Computed values

PET-MAD-S 1.6 (machine-learned potential) run on Ti2MoAlN2 (Imm2), at 16 GPa finished: softest optical mode frequency at q = 0 (negative if unstable) = 200.8 cm⁻¹
optB88-vdW run on PtSe (R3m) (remark: doubtful) finished: density of states within about 0.2 eV of the Fermi energy = 0.512 states/eV per atom
PBEsol run on LiCu2BiS4 (I-42m), -1.5% biaxial strain in the (001) plane (remark: without LO-TO splitting) finished: highest Γ-point phonon frequency = 438 cm⁻¹
HSE12s+SOC run on Ru3Al5 (P2/m) finished: density of states within about 0.2 eV of the Fermi energy = 0.333 states/eV per atom
r²SCAN+rVV10 run on MgCd4S2Se3 (R3m) finished: direction-averaged hole mass mh (harmonic mean) = 0.338 m_e
PBEsol run on Ta2NbRu6Pt3 (C2/m), at 2 GPa finished: computed band gap Eg = 0.00 eV
HSE06 run on Hf2Pt2Se7Te (P3m1) finished: computed lowest direct band-gap energy E_dir = 1.244 eV
HSE06 run on NbGe2 (Fddd) finished: computed band gap Eg = 0.00 eV [experiment: NbGe2 (P6222): band gap 0 eV (a metal, no gap)]
r²SCAN+rVV10 run on ZnP2 (Pna21) finished: average volume per atom = 19.5 A^3/atom [experiment: ZnP2 (P43212): volume 19.82 Å³/atom (diffraction)]
HSE06 run on VIr3 (Pm-3m) finished: density of states within about 0.2 eV of the Fermi energy = 0.345 states/eV per atom, average Fermi velocity = 6.519 10⁵ m/s
r²SCAN+SOC run on InAl4P5 (Cm) finished: formation enthalpy = -0.67 eV per atom
HISS run on layered LiNbO2, +1% biaxial strain in the (10-10) plane finished: computed lowest direct band-gap energy E_dir = 2.630 eV, strain-induced change in total energy = 2.202 meV atom⁻¹, average in-plane stress (σxx + σyy)/2 (tensile > 0) = 3.738 GPa
PBEsol run on HfN2O6F2 (P-3m1) (remark: doubtful) finished: direction-averaged hole mass mh (harmonic mean) = 2.314 m_e
r2SCAN run on MgSc2In (Fm-3m) (remark: without LO-TO splitting) finished: highest Γ-point phonon frequency = 258 cm⁻¹
HSE06 run on ZrTiHf2O8 (Immm) finished: computed lowest direct band-gap energy E_dir = 4.296 eV
PBEsol run on CaMgAgAuCd (C2221) finished: formation enthalpy = -0.39 eV per atom
SCAN run on Sr2Ge (Fm-3m) finished: computed band gap Eg = 0.53 eV
MACE-MPA-0 (machine-learned potential) run on In4PN2Sb (P-4m2) finished: average volume per atom = 22.3 A^3/atom
HSE06 run on ZrPdNiSi2 (I-4m2) finished: bulk elastic modulus = 178 GPa
r²SCAN+D3(BJ) run on K3WO3F3 (R3) finished: average volume per atom = 16.8 A^3/atom
HSE06 run on Si5C2Ge3 (R3m), at 6 GPa finished: density of states within about 0.2 eV of the Fermi energy = 0.097 states/eV per atom
PBEsol run on α-GeTe (R3m), -2.4% biaxial strain in the (10-10) plane (remark: without LO-TO splitting) finished: highest Γ-point phonon frequency = 128 cm⁻¹ [experiment: unstrained GeTe (rhombohedral, R3m): highest zone-centre phonon 122 cm⁻¹ (A1 mode, Raman)]
HISS run on RuNi4 (R-3m) (remark: doubtful: the cell isn't fully relaxed) finished: computed band gap Eg = 0.00 eV
PBEsol run on PbHfO3 (R3m) finished: bulk elastic modulus = 147 GPa [experiment: PbHfO3 (orthorhombic perovskite, Pbam): bulk modulus 142 GPa]